Calculated properties

rhombohedral CuZrH₆ (R3̄m, no. 166) was studied in GGA-PBE, where its cell volume per atom equals 6.6 Å^3/atom.

SrPbNd4O8 (Amm2) (+1.5% biaxial strain in the (010) plane) was studied in PET-OMat-S (machine-learned potential), where its cell volume per atom equals 17.5 Å^3/atom.

Be9Hf6Ni8Ga6 (Fm-3m) was studied in GGA-PBE, where its cell volume per atom equals 12.6 Å^3/atom.

Within GGA-PBE, face-centered cubic Ti is found to have a cell volume per atom of 17.4 Å^3/atom. Experiment gives Ti (P63/mmc) a volume of 17.66 Å³/atom (diffraction).

rock-salt RbCl (Fm-3m) was studied in PET-OMat-S (machine-learned potential), where its cell volume per atom equals 37.6 Å^3/atom. As measured, it has a volume of 35.63 Å³/atom (diffraction).

KPdF3 (Pm-3m) was studied in GGA-PBEsol, where its cell volume per atom equals 15.1 Å^3/atom.

orthorhombic ZrMoPd₆ (Pmm2, no. 25) was studied in EAM (force field), where its cell volume per atom equals 16.3 Å^3/atom.

Within PET-OMat-S (machine-learned potential), Ru2IrNi (Pmm2) (+1% uniaxial strain along [100]) is found to have a cell volume per atom of 13.4 Å^3/atom.

Si-II (+2% biaxial strain in the (001) plane) was studied in GGA-PBEsol, where its cell volume per atom equals 15.4 Å^3/atom. Experimentally, unstrained Si (Fd-3m) has a volume of 20.02 Å³/atom (diffraction).

Within MACE-MPA-0 (machine-learned potential), ScTaBO (P-6m2) is found to have a cell volume per atom of 11.8 Å^3/atom.

hexagonal V₃Al₃B₅ (P6₃/mmc, no. 194) was studied in GGA-PBE, where its cell volume per atom equals 11.3 Å^3/atom.

monoclinic Al₂TaVO₈ (P2, no. 3) was studied in GGA-PBEsol, where its cell volume per atom equals 9.6 Å^3/atom.

Within optB86b-vdW, rock-salt VC is found to have a cell volume per atom of 8.9 Å^3/atom. In the lab, it shows a volume of 9.14 Å³/atom (diffraction).

tetragonal SiO₂ (I4̄, no. 82) (-1.5% biaxial strain in the (110) plane) was studied in non-SCC DFTB (tight binding), where its cell volume per atom equals 14.5 Å^3/atom. Experimentally, unstrained SiO2 (P3221) has a volume of 12.58 Å³/atom (298 K, diffraction).

rhombohedral GeC (R3̄m, no. 166) was studied in LDA, where its cell volume per atom equals 15.3 Å^3/atom.

hexagonal La₅Pb₃ (P6₃/mcm, no. 193) was studied in GGA-PBE, where its cell volume per atom equals 35.5 Å^3/atom.